DFT results

According to AM05, TaVO5 (Cm) has a calculated band gap of 1.59 eV.
According to DFT (PBEsol), Ti7C3N4 (R3m) ((11-20) in-plane biaxial strain of -0.75%) has a DOS near E_F (about ±0.4 eV) of 0.309 states/eV per atom, an E(ε) − E(0) of 2.031 meV/atom and a mean biaxial stress (tension positive) of -4.666 GPa.
Measurements on unstrained Ba2ZnS3 (Pnma) find a band gap of 3.18 eV (powder, optical absorption spectrum). At the HSE06@PBE level, Ba2ZnS3 (Pnma) (-1.5% biaxial strain in the (001) plane, other dimensions held) shows a calculated smallest direct gap of 2.980 eV.
According to DFT (PBEsol), CoWP (Pnma) has a cell volume per atom of 11.9 Å^3/atom.
According to DFT (PBE), PbSrHfTiO6 (F-43m) has a calculated band gap of 2.57 eV.
At the PET-OMat-S (machine-learned potential) level, TaNbWC3 (P3m1) ((0001) in-plane biaxial strain of -0.5%) shows an E(ε) − E(0) of 0.843 meV/atom and a mean biaxial stress (tension positive) of -2.472 GPa.
At the PW91 level, Mg2ScNbO6 (P4/mmm) shows a calculated band gap of 0.99 eV.
In the lab, YAlO3 (perovskite, Pnma) shows a formation enthalpy of -1813.4 kJ/mol, or -3.7589 eV/atom (298 K). At the revPBE level, hexagonal yttrium monoaluminate (P63/mmc) shows a heat of formation of -3.13 eV atom⁻¹.